Simulation summary

Formula & Symmetry & System & Theory & Computed band gap [eV] & lab value \\
\hline
ZrH$_{2}$S$_{2}$ & C2/m & - & HSE06+D3(BJ) & 2.0 & - \\
strontium calcium zinc chloride (SrCaZn$_{2}$Cl$_{8}$) & I$\bar{4}$ & - & MS0 & 5.3 & - \\
RhGaSe3 & P21/m & sheet, 2 layers & HSE06+D3 & 1.6 & - \\
scandium gallium oxide (Sc$_{3}$GaO) & P6$_{3}$/mmc & - & HSEsol & 0.0 & - \\
rhodium platinum germanide (RhPtGe$_{2}$) & Pmn2$_{1}$ & (010) face, 11.1-Å-thick slab & r²SCAN+rVV10 & 0.0 & - \\
Gd2S3-type Sc$_{2}$O$_{3}$ & - & - & DFT-HSE06 & 4.0 & Sc2O3 (cubic, Ia-3): band gap = 6.0 eV \\
CdZnS2 & Pmc21 & (110) surface, 3.4 Å film & DFT-r2SCAN & 2.8 & - \\
Rb$_{2}$K$_{2}$Mg$_{4}$Bi$_{3}$Sb & I4mm & - & DFT-HSE06 & 1.1 & - \\
hafnium zirconium vanadium telluride (HfZrVTe$_{6}$) & R3 & - & HISS & 0.0 & - \\
Cs2Po5 & C2/m & (001) surface, 5.3 Å film & DFT-HSE06 & 1.1 & - \\
cadmium zinc telluride (Cd$_{3}$ZnTe$_{4}$) & Pmc2$_{1}$ & - & DFT-HSE06 & 1.6 & - \\
Pd2Ag2Al & I4/mmm & (110) surface, 6.1 Å film & DFT-HSE06 & 0.0 & - \\
KO3Br & R3m & (11-20) surface, 8.9 Å film & DFT (LDA) & 3.5 & - \\
Ba2MgSO6 & Fm-3m & (110) surface, 8.2 Å film & DFT-r2SCAN & 1.6 & - \\
Sr-Mg-Zn compound Sr$_{3}$Mg$_{2}$Zn$_{7}$ & C2/m & (100) face, 9.3-Å-thick slab & DFT-HSE06 & 0.0 & - \\
Ir2PdGa3 & P4/mmm & (110) surface, 4.1 Å film & HISS & 0.0 & - \\
molybdenum platinum nitride (Mo$_{3}$Pt$_{2}$N) & P4$_{1}$32 & (001) face, 3.4-Å-thick slab & DFT-r2SCAN & 0.0 & - \\
magnesium zinc sulfide (MgZnS$_{2}$) & I$\bar{4}$2d & (110) face, 7.8-Å-thick slab & HISS & 4.6 & - \\
Mn3Fe4 & C2/m & (110) surface, 3.8 Å film & DFT-HSE06 & 0.0 & - \\
Rb$_{2}$TeBr$_{4}$I$_{2}$ & C2/m & - & DFT-r2SCAN & 1.9 & - \\
cobalt gallium germanide (Co$_{4}$Ga$_{3}$Ge) & P4/mmm & - & PBEsol+DMFT & 0.0 & - \\
Nb-V-Mo-Al compound NbVMoAl & Ama2 & - & DFT-HSE06 & 0.0 & - \\
BaCaCdPAs & Cmc21 & (100) surface, 4.4 Å film & DFT-HSE06 & 1.3 & - \\
indium selenide (InSe$_{2}$) & C2/m & - & HSE06+D3 & 1.0 & - \\
iron antimonide (Fe$_{2}$Sb$_{3}$) & R$\bar{3}$c & - & HISS & 0.0 & - \\
Y-Sc compound Y$_{3}$Sc$_{2}$ & - & (001) surface slab, ~8 Å slab cut parallel to the {11-21} planes of the hexagonal parent structure & HSE12s & 0.0 & - \\
barium indium germanide (Ba$_{3}$In$_{2}$Ge$_{2}$) & Immm & (100) face, 4.5-Å-thick slab & DFT-PBEsol & 0.0 & - \\
lanthanum scandium oxide (LaScO$_{3}$) & P2$_{1}$/m & (001) face, 12.8-Å-thick slab & DFT-HSE06 & 4.8 & bulk LaScO3 (Pnma): band gap = 6.0 eV (onset of optical conductivity) \\
strontium ruthenium oxide (SrRuO$_{3}$) & R$\bar{3}$m & - & DFT-PBEsol & 0.0 & SrRuO3 (Pnma): band gap = 0 eV (a metal, no gap) \\
ScMnFeCoC & Pmmm & - & HSE12 & 0.0 & - \\
barium vanadium oxide (BaV$_{2}$O$_{6}$) & P2$_{1}$/c & (010) face, 10.6-Å-thick slab & HSEsol & 3.5 & - \\
Na$_{3}$LiB$_{4}$C$_{4}$ & P$\bar{6}$m2 & - & DFT-HSE06 & 0.5 & - \\